Th$_{5}$C (space group R$\bar{3}$m) / DFT-r2SCAN / bulk modulus B: 57 GPa
Mo$_{3}$CsS$_{3}$ (space group P6$_{3}$/m) / r2SCAN+rVV10 / calculated density: 5.25 g/cm3 / energy relative to competing phases: -64 meV per atom / cohesive energy of the solid: 4.97 eV/atom
NiAsO$_{3}$ (space group P2$_{1}$/c) / r2SCAN+U / formation enthalpy: -1.29 eV/atom
AlCuTe$_{2}$ (space group I$\bar{4}$2d) / Boltzmann equation in r2SCAN / off-diagonal share of the lattice thermal conductivity at 300 K from r2SCAN Boltzmann transport: 1.00 % / ratio of the largest to the smallest principal lattice thermal conductivity at 300 K calculated with r2SCAN: 1.01 / κ$_{lat}$ along the lowest-conductivity axis (T = 300 K, r²SCAN): 9.78 W m-1 K-1 / mean relative phonon linewidth at 300 K (r2SCAN): 1.1 % / average κ$_{L}$ at 300 K (BTE, r2SCAN): 9.86 W m-1 K-1 [experiment: thermal conductivity 0.0325 W/(cm K), or 3.25 W/(m K) (chalcopyrite)]
CdTe (space group R3m) / DFT-HSE06 / average volume per atom: 35.3 Å^3/atom [experiment: CdTe (F-43m): volume 34.01 Å³/atom (diffraction)]
CoFeZr (space group Imma), (001) surface / DFT-r2SCAN / surface energy per unit area: 2.37 J/m²
In$_{3}$Rh$_{4}$Mn (space group Im$\bar{3}$m) / DFT-r2SCAN / formation enthalpy: -0.53 eV/atom
Zr$_{2}$As$_{2}$O$_{12}$S (space group Pc) / r2SCAN+rVV10 / net spin moment: 0.00 μ_B/atom
MgLaCa (space group P4/nmm) / r2SCAN+rVV10 (remark: the magnetic order is undecided) / net spin moment: 0.00 μ_B/atom
Re2SeS3 (space group P-1, triclinic) / Boltzmann equation in r2SCAN+rVV10 / off-diagonal share of the lattice thermal conductivity at 300 K from r2SCAN Boltzmann transport: 0.17 % / mean ratio of phonon line width to phonon frequency at 300 K (DFT-BTE, r2SCAN): 0.31 % / average κ$_{L}$ at 300 K (BTE, r2SCAN): 36.08 W m-1 K-1
Hf$_{2}$Si (space group I4/mcm), (211) surface / DFT-r2SCAN / vacuum work function: 4.16 eV
ZrSnTe4 (space group Cmc21) / perturbation theory (r2SCAN) / high-frequency dielectric constant used as input to AMSET: 12.7
alpha-Al$_{2}$SrO$_{4}$ / DFT-HSE06 / computed min. direct gap: 6.04 eV [experiment: band gap 6.5 eV]
NaZn(SO4)F (space group C2/c) / r2SCAN's bands fitted to HSE06's (with spin-orbit coupling) / electronic band gap used (HSE06 hybrid functional, spin-orbit effects included): 6.66 eV
AlLa$_{2}$Si$_{3}$ (space group Imm2) / phonons alone in r2SCAN, at 300 K / electronic mean free path ℓ at T = 300 K: 10.0 nm / ρ$_{ph}$(300 K): 22.55 uOhm cm
CuYPbS$_{3}$ (space group Pnma) / HSE06, with r2SCAN's spin-orbit correction / computed photodiode band gap: 2.09 eV